We ran r2SCAN+rVV10 on orthorhombic MoSe (Pmm2) and found that its atomic volume is 19.7 Å³ per atom.
When monoclinic FrFe$_{2}$Cl$_{7}$ (Cm) is calculated with r2SCAN+U, the atomic volume is 31.4 Å³ per atom.
When ZrGe7 (Cmcm) is calculated with r2SCAN, the atomic volume is 21.0 Å³ per atom.
When hexagonal Y$_{5}$C$_{3}$P (P6$_{3}$/mmc) is calculated with r2SCAN, the atomic volume is 22.1 Å³ per atom.
When monoclinic Rb$_{2}$GeS$_{3}$ (C2/m) is calculated with r2SCAN+rVV10, the atomic volume is 30.0 Å³ per atom. In the lab, Rb2GeS3 (C2/m) shows a volume of 30.40 Å³/atom (296 K, diffraction).
We ran r2SCAN on CsRb2Ag3Bi2 (R-3m) and found that its atomic volume is 36.1 Å³ per atom.
We ran r2SCAN on tetragonal ZnGeF$_{4}$ (I$\bar{4}$) and found that its atomic volume is 14.6 Å³ per atom.
We ran r2SCAN on orthorhombic P$_{2}$SI$_{4}$ (Fdd2) and found that its atomic volume is 42.4 Å³ per atom.